Simulation summary

DFT-PBEsol gives Li13Sb3Te2 (I4/mmm) a formation energy from the elements of -0.76 eV atom⁻¹.
DFT-r2SCAN gives lithium potassium molybdate (P2₁3, cubic) a computed minimum vertical gap between the valence and conduction bands of 5.04 eV.
G₀W₀@r2SCAN predicts that CsAsS2 (Cc) (start: r²SCAN) has a minimum direct G0W0 band gap (r2SCAN starting point) of 4.36 eV and a direct QP gap minus fundamental QP gap (G_0W_0 from r2SCAN) of 0.12 eV.
DFT-r2SCAN predicts that Sc4Mg2NiSi3 (Amm2) has a cell volume per atom of 18.4 A^3/atom.
As measured, IO2 (P21/c) has a volume of 16.22 Å³/atom (298 K, diffraction). r2SCAN+rVV10 gives iodine dioxide (P2₁/c, monoclinic) a cell volume per atom of 16.8 A^3/atom.
DFT-r2SCAN predicts that ZrCoSi (P4/nmm) has a cell volume per atom of 14.9 A^3/atom.
r2SCAN+U+rVV10 predicts that ScCrF5 (C2/c) has a volumetric mass density of 3.13 g/cm³ and an energy above the convex hull of competing phases of 39 meV atom⁻¹.
In experiments on SiC (F-43m), the band gap is 2.2 eV (3C, bulk). GW (G₀W₀@r2SCAN) gives 3C-silicon carbide (F-43m, cubic) (start: r²SCAN) a computed Eg of 2.57 eV.
DFT-r2SCAN gives MnTlSb (P4/nmm, tetragonal) a net spin moment of 0.00 μ_B/atom.
r2SCAN+U gives HgAl2CrF8 (Cmmm) a net spin moment of 0.00 μ_B/atom.
DFT-r2SCAN gives KTlAlF₅ (P-6m2, hexagonal) a cell volume per atom of 17.1 A^3/atom.
Experiment gives NiZn (Pm-3m) a volume of 12.30 Å³/atom (diffraction). DFT-r2SCAN predicts that β-NiZn (Pm-3m) (no spin) has a cell volume per atom of 11.6 A^3/atom.
r2SCAN+U gives molybdenum sesquioxide (R-3c, rhombohedral) a volumetric mass density of 6.62 g/cm³.
DFT-r2SCAN predicts that natrochalcite (NaCu₂H₃S₂O₁₀) has a cell volume per atom of 9.9 A^3/atom.
DFT-PBE gives Sc₃Zr₂TiSi₄ (P-4n2, tetragonal) a net spin moment of 0.00 μ_B/atom.
DFT-r2SCAN gives NiRh₂IrAl₄ (P4/mmm, tetragonal) a volumetric mass density of 9.04 g/cm³, a cohesive energy (E_coh) of 5.61 eV atom⁻¹ and a density of states at the Fermi energy of 0.299 per eV per atom.
DFT-r2SCAN predicts that La2CuMnO6 (P21/c) has a cell volume per atom of 11.7 A^3/atom.
DFT-HSE06 gives K2P4S11 (C2) a computed minimum vertical gap between the valence and conduction bands of 3.46 eV.
DFT-PBE predicts that EuGe (P4/mmm, tetragonal) has a volumetric mass density of 7.49 g/cm³, an energy above the convex hull of competing phases of 149 meV atom⁻¹, a cohesive energy (E_coh) of 3.42 eV atom⁻¹ and a density of states at the Fermi energy of 0.75 per eV per atom.
DFT-PBE gives BiRe₂O₆ (C2/c, monoclinic) a cell volume per atom of 12.5 A^3/atom.
When CaTa4O11 (P6322) is measured, the band gap is 4.5 eV (optical transmission). DFT-HSE06 gives calciotantite (CaTa₄O₁₁) a computed Eg of 5.16 eV.
DFT-r2SCAN predicts that La₂Ru₂Cd (P4/mbm, tetragonal) has a largest atomic magnetic moment of 0.33 μ_B, a saturation magnetization of 0.07 T, a modulus of the electron spin polarization P(EF) of 21 % and an E(lowest non-FM order) − E(FM) of 1.6 meV per magnetic atom.
DFT-PBEsol gives K₂VH₇ (P3m1, trigonal) a formation energy from the elements of 0.00 eV atom⁻¹.
DFT-PBE predicts that FeBe₄Si (F-43m, cubic) has a net spin moment of 0.00 μ_B/atom.
DFT-r2SCAN predicts that RbK₂FeO₅ (I4/mcm, tetragonal) has a cell volume per atom of 17.4 A^3/atom.
DFT-r2SCAN predicts that PuNbC₂ (I4₁/amd, tetragonal) has a cell volume per atom of 13.3 A^3/atom.
r2SCAN+rVV10 gives SrEuSe2 (R-3m) a volumetric mass density of 5.62 g/cm³, an energy above the convex hull of competing phases of 11 meV atom⁻¹, a cohesive energy (E_coh) of 4.80 eV atom⁻¹ and a density of states at the Fermi energy of 0.18 per eV per atom.
r2SCAN fit to orders, Monte Carlo gives Li2MnOSe (I4/mmm) (transition: Néel) a T_N from exchange constants fitted to spin-configuration energies of 127 K.
DFT-r2SCAN gives ZnV2O6 (C2) a net spin moment of 0.00 μ_B/atom.
r2SCAN+rVV10 predicts that CsK₂Au₃S₃ (Cmcm, orthorhombic) has a cell volume per atom of 28.5 A^3/atom.
r2SCAN+U gives Ba₂NiTaO₆ (R-3m, rhombohedral) a formation energy from the elements of -2.80 eV atom⁻¹.
r2SCAN+D4 gives Li3SbSI4 (P21) a cell volume per atom of 34.7 A^3/atom.